Simulation summary

PBEsol gives NbAsP (Cm) (-0.75% [010] uniaxial strain) a V/N of 16.6 Å³ per atom. CHGNet 0.3.0 (machine-learned potential) gives ordered W0.5Mo0.5 (Cmme) (biaxially strained by +1% in the (100) plane) a V/N of 16.2 Å³ per atom. PBE predicts that Tl3SbBr6 (Fm-3m) (at a pressure of 6 GPa) has a V/N of 33.1 Å³ per atom. LDA predicts that alpha-Ti (P63/mmc) has a V/N of 16.2 Å³ per atom. Experiment gives it a volume of 17.66 Å³/atom (diffraction). MACE-MPA-0 (machine-learned potential) gives Fe3NiB4 (Cm) (-0.5% uniaxial strain along [100]) a V/N of 7.8 Å³ per atom. PET-OMAD-S (machine-learned potential) predicts that Cd5ZnS5Se (P3m1) (at a pressure of 1.5 GPa) has a V/N of 23.8 Å³ per atom. PBEsol predicts that NbVN2 (P-6m2) has a V/N of 9.6 Å³ per atom. rev-vdW-DF2 gives ordered Si3.5Ge0.5C3 (R3m) (at a pressure of 1.5 GPa) a V/N of 11.9 Å³ per atom. PBEsol gives Ag6GaBi (Pmm2) a V/N of 18.8 Å³ per atom. PET-OMAD-S (machine-learned potential) predicts that Ba3Y2S6 (I4/mmm) has a V/N of 29.4 Å³ per atom. PBE gives Zn6S5Te (Cm) a V/N of 21.6 Å³ per atom. PBEsol gives TaVP2 (C2) (biaxially strained by +1% in the (001) plane) a V/N of 14.6 Å³ per atom.